DFT results

compound, space group, case, expt., method, remark, result
Sn3STe2(10-10), "P-3m1, trigonal", 15.0 Å film, -, MACE-MPA-0 (machine-learned potential), -, surface energy γ 0.20 J/m²
3C-gallium monophosphide(110), -, 9.7 Å film, ionisation energy 6.01 eV ((110) face), PBEsol, -, ionization potential 5.36 eV
Pb3CSe, "P3m1, trigonal", "two-dimensional crystal, 2 layers", -, rev-vdW-DF2, -, mean nearest-neighbor separation 2.667 Å; vertical distance between the top and bottom atoms 17.27 Å; average interlayer spacing 10.21 Å
ordered SnS1.75Se0.25, "P1, triclinic", -, -, LDA, -, computed widest band gap in the vicinity of the Fermi level 0.625 eV; computed gap between the highest occupied and lowest unoccupied levels 0.625 eV
α-hafnium metal(10-10), -, 10.9 Å film, "bulk Hf (P63/mmc): band gap 0 eV (a metal, no gap)", r2SCAN, -, computed band gap 0.00 eV
BaSi2, P6/mmm, "Ga substituting for Si, 1 in 24", -, PBE, "doubtful: the cells may differ in a second way, such as a distortion that only some of them made, so their differences needn't come from the stated change", density of states within about 0.4 eV of the Fermi energy 0.496 states/eV per atom
Fe-Pt-Ni compound Fe2PtNi, "P4/mmm, tetragonal", -, -, PET-OMat-S (machine-learned potential), -, enthalpy of formation -0.17 eV atom⁻¹
Ga2CO, P3m1, -, -, PBEsol, without LO-TO splitting, highest Γ-point phonon frequency 653 cm-1
Ca2CuO2Br2, "I4/mmm, tetragonal", "two-dimensional crystal, 1 layer", -, r2SCAN+D3(BJ), -, enthalpy of formation -2.22 eV atom⁻¹
titanium tin selenide TiSnSe4, "Imma, orthorhombic", -, -, PET-OMAD-S (machine-learned potential), -, min. optical phonon freq. at Γ (imag. as negative) -28.22 cm-1
lithium magnesium tin germanide Li2MgSnGe2, "R3m, rhombohedral", "(11-20) surface plane, 9.0 Å film", -, PBE, doubtful, electron work function 3.87 eV
TiSn3S7Se, Cm, "sheet, 2 layers", -, HSE06, -, EA 5.74 eV